{"formula": "rhombohedral manganese(II) titanate (MnTiO3)", "sg": "R3c", "case": "under biaxial strain of -1.5% in the (0001) plane", "xc": "GGA-PBE", "calculated Eg (direct) [eV]": 0.982}
{"formula": "orthorhombic Mo3Ga intermetallic", "sg": "Cmmm", "xc": "r²SCAN", "density ρ [g cm⁻³]": 9.570, "mean NN distance [angstrom]": 2.686, "a [angstrom]": 3.195, "b [angstrom]": 4.476, "c lattice constant [angstrom]": 8.677, "average distance from the Mo site to its 14 nearest neighbors [angstrom]": 2.905}
{"formula": "trigonal ordered Ga0.5Al0.5N", "sg": "P3m1", "case": "-1.5% strain applied along the [0001] axis", "xc": "GGA-PBE", "mean transverse normal strain [%]": 0.296}
{"formula": "alpha-gallium(III) nitride", "case": "under biaxial strain of +1.2% in the (11-20) plane", "experimental value": "unstrained GaN (hexagonal, P63mc): band gap 3.4 eV", "xc": "PBE0@PBE", "calculated energy gap [eV]": 3.34}
{"formula": "tetragonal potassium tantalum niobium oxide (K2TaNbO6)", "sg": "P4/mmm", "xc": "rev-vdW-DF2", "remark": "doubtful", "CBM effective mass [mₑ]": 0.39}
{"formula": "trigonal W2SSeTe2", "sg": "P3m1", "xc": "r²SCAN+rVV10", "volume per atom [Å^3/atom]": 22.3}
{"formula": "cubic lithium lead rhenium oxide (LiPb2ReO6)", "sg": "Fm-3m", "xc": "r²SCAN", "volume per atom [Å^3/atom]": 12.4}
{"formula": "tetragonal RhNiCu intermetallic", "sg": "I4mm", "case": "under biaxial strain of -1% in the (001) plane", "xc": "GGA-PBE", "volume per atom [Å^3/atom]": 12.4}
{"formula": "Mn2AsPSe6", "case": "sheet, on the lattice of Mn2AsPS6", "xc": "GGA-PBEsol", "remark": "doubtful: a control may not isolate what it is meant to, or may not be quite as described", "D(E) averaged from about 0.2 eV below to about 0.2 eV above EF [states/eV per atom]": 0.563, "near-EF spin polarization [%]": -73.66, "largest local magnetic moment (spin contribution) [Bohr magnetons]": 2.182}
{"formula": "TaSi2C3", "sg": "P3m1", "xc": "GGA-PBE", "heat of formation [eV/atom]": -0.08}
{"formula": "rhombohedral ordered Ta0.5Nb0.5Co2", "sg": "R-3m", "case": "under biaxial strain of +3% in the (0001) plane", "xc": "AM05", "magnetization M [μ_B/atom]": 0.22}
{"formula": "monoclinic CsO3Cl", "sg": "P2_1/m", "xc": "GGA-PBEsol", "static k value": 5.0}
{"formula": "zinc-blende ZnSe", "experimental value": "transverse speed of sound 2.46 km/s, Debye temperature 278.5 K (from elastic constants, ultrasonic elastic constants at low temperature)", "xc": "r²SCAN+D3(BJ)", "vt (polycrystal) [km/s]": 2.396, "Debye temperature derived from elastic moduli [K]": 283.5}
{"formula": "tetragonal lead tungsten molybdenum oxide (Pb2WMoO8)", "sg": "I-4", "case": "under biaxial strain of -1.5% in the (100) plane", "xc": "GGA-PBE", "remark": "doubtful", "CBM effective mass [mₑ]": 1.17}
{"formula": "orthorhombic titanium tin sulfide (TiSnS4)", "sg": "Imma", "xc": "GGA-PBE", "a [angstrom]": 6.982, "b [angstrom]": 7.445, "c lattice constant [angstrom]": 10.40, "density ρ [g cm⁻³]": 3.623, "mean NN distance [angstrom]": 2.482}
{"formula": "tetragonal zinc copper oxide (ZnCuO2)", "sg": "P4/mmm", "case": "in the unit cell of ZnCdO2", "xc": "GGA-PBEsol", "calculated energy gap [eV]": 0.00}
{"formula": "trigonal strontium tin antimonide (SrSn2Sb2)", "sg": "P-3m1", "xc": "GGA-PBE", "D(E) averaged from about 0.2 eV below to about 0.2 eV above EF [states/eV per atom]": 0.519}
{"formula": "hexagonal tin molybdenum sulfide (SnMoS4)", "sg": "P-6m2", "xc": "PBE+D3(BJ)", "volume per atom [Å^3/atom]": 19.4}
{"formula": "cubic cadmium selenide", "sg": "F-43m", "experimental value": "band gap 1.7 eV (zincblende, 300 K)", "xc": "PBE0", "calculated Eg (direct) [eV]": 2.045}
{"formula": "trigonal Fe3Co2Ni intermetallic", "sg": "P-3m1", "xc": "r²SCAN", "D(E) averaged from about 0.2 eV below to about 0.2 eV above EF [states/eV per atom]": 1.137, "near-EF spin polarization [%]": -75.86, "largest local magnetic moment (spin contribution) [Bohr magnetons]": 3.059}
{"formula": "Si3GeSn2", "sg": "Cm", "xc": "GGA-PBEsol", "heat of formation [eV/atom]": 0.11}
{"formula": "hexagonal germanium carbide (GeC)", "sg": "P6_3/mmc", "xc": "PET-MAD-S 1.6 (machine-learned potential)", "remark": "doubtful: it includes the strain energy of another functional's geometry", "heat of formation [eV/atom]": 0.79}
{"formula": "Fe4Pd2AlBi", "sg": "R3m", "xc": "GGA-PBEsol", "calculated energy gap [eV]": 0.00}
{"formula": "hexagonal tungsten disulphide (WS2)", "sg": "P6_3/mmc", "case": "+4.5% strain applied along the [1-100] axis", "experimental value": "unstrained WS2 (P63/mmc): volume 17.68 Å³/atom (diffraction)", "xc": "LDA", "volume per atom [Å^3/atom]": 17.4}
{"formula": "L21 MnNi2Sn", "xc": "TPSS", "D(E) averaged from about 0.2 eV below to about 0.2 eV above EF [states/eV per atom]": 0.619, "average electron speed at the Fermi level [10⁵ m/s]": 4.715, "near-EF spin polarization [%]": -24.91, "largest local magnetic moment (spin contribution) [Bohr magnetons]": 3.655}
{"formula": "hexagonal ordered Ta0.5Nb0.5C", "sg": "P-6m2", "xc": "r²SCAN", "D(E) averaged from about 0.4 eV below to about 0.4 eV above EF [states/eV per atom]": 0.419}
{"formula": "trigonal CdMg3S3Se", "sg": "P3m1", "xc": "GLLB-SC", "harmonic average of the effective mass of holes over crystal directions [mₑ]": 0.707}
{"formula": "Mo3ReS8", "sg": "P-6m2", "xc": "LDA", "D(E) averaged from about 0.4 eV below to about 0.4 eV above EF [states/eV per atom]": 0.268}
{"formula": "NaLiHgTe2", "sg": "P-4m2", "xc": "AM05", "heat of formation [eV/atom]": -0.58}
{"formula": "WMo3O12", "sg": "Pm", "case": "+1.5% biaxial strain in the (001) plane, other dimensions held", "xc": "rVV10", "harmonic average of the effective mass of holes over crystal directions [mₑ]": 1.898, "E_strain [meV atom⁻¹]": 4.812, "mean in-plane normal stress in the tension-positive convention [GPa]": 3.764}
{"formula": "monoclinic SnGe3Se3Te", "sg": "Pm", "case": "+0.75% strain applied along the [010] axis", "xc": "HSE06@PBE", "calculated energy gap [eV]": 0.91}
{"formula": "trigonal Cd4Hg4Te7Se", "sg": "P3m1", "case": "(10-10)-plane biaxial strain: +2.4%, cell clamped out of plane", "xc": "Stillinger-Weber (force field)", "E_strain [meV atom⁻¹]": 11.47, "mean in-plane normal stress in the tension-positive convention [GPa]": 2.220}